Crystal  Symmetry  Case  Theory  Result  lab value
MnFe  Pm-3m  -  GGA-PBEsol  near-Fermi-level density of states (DOS, window half-width ≈ 0.2 eV) 1.080 states/eV per atom; average Fermi velocity 3.172 10⁵ m/s; spin polarization around the Fermi energy 54.42 %; largest single-site spin moment (m_max) 1.598 μB  -
double perovskite Ba2CoMoO6  -  under biaxial strain of -2% in the (001) plane  GGA-PBEsol  near-Fermi-level density of states (DOS, window half-width ≈ 0.2 eV) 0.405 states/eV per atom; spin polarization around the Fermi energy -96.36 %; largest single-site spin moment (m_max) 2.543 μB; E_strain 7.385 meV atom⁻¹; mean in-plane stress (negative in compression) -4.632 GPa  unstrained Ba2CoMoO6 (Fm-3m): ordered moment = 2 μB (for Co, 4 K, neutron diffraction)
GeSi3C3Sn  P3m1  under biaxial strain of -1.2% in the (11-20) plane  GGA-PBE  near-Fermi-level density of states (DOS, window half-width ≈ 0.2 eV) 0.145 states/eV per atom; E_strain 4.209 meV atom⁻¹; mean in-plane stress (negative in compression) -3.711 GPa  -
TiGeSi  Fdd2  under an applied pressure of 1.5 GPa  DFT-LDA  near-Fermi-level density of states (DOS, window half-width ≈ 0.2 eV) 0.374 states/eV per atom  -
HfTi3Si4  Pm  +2.4% uniaxial strain along [001], other dimensions held  GGA-PBE  near-Fermi-level density of states (DOS, window half-width ≈ 0.2 eV) 0.303 states/eV per atom  -
CuIn  Imma  on the lattice of AuIn  GGA-PBEsol  near-Fermi-level density of states (DOS, window half-width ≈ 0.2 eV) 0.354 states/eV per atom; average Fermi velocity 9.558 10⁵ m/s  -
Na4Cd2CS2  P4/mmm  -  DFT-LDA  near-Fermi-level density of states (DOS, window half-width ≈ 0.2 eV) 0.391 states/eV per atom  -
RuNiZnSn  P4mm  -  GGA-PBEsol  near-Fermi-level density of states (DOS, window half-width ≈ 0.2 eV) 0.415 states/eV per atom; average Fermi velocity 4.911 10⁵ m/s  -
Hf2Nb3C2N3  C2/m  -  GGA-PBE  near-Fermi-level density of states (DOS, window half-width ≈ 0.2 eV) 0.364 states/eV per atom  -
TiNb2TaC4  P2/m  +1.2% uniaxial strain along [010]  GGA-PBEsol  near-Fermi-level density of states (DOS, window half-width ≈ 0.2 eV) 0.346 states/eV per atom; E_strain 2.416 meV atom⁻¹; σ_uniaxial (tensile > 0) 5.910 GPa  -
PtAu  R-3m  -  r2SCAN meta-GGA  near-Fermi-level density of states (DOS, window half-width ≈ 0.2 eV) 0.519 states/eV per atom; average Fermi velocity 7.234 10⁵ m/s  -
AgCu2Al  R3m  at 4.5 GPa  r2SCAN meta-GGA  near-Fermi-level density of states (DOS, window half-width ≈ 0.2 eV) 0.255 states/eV per atom  -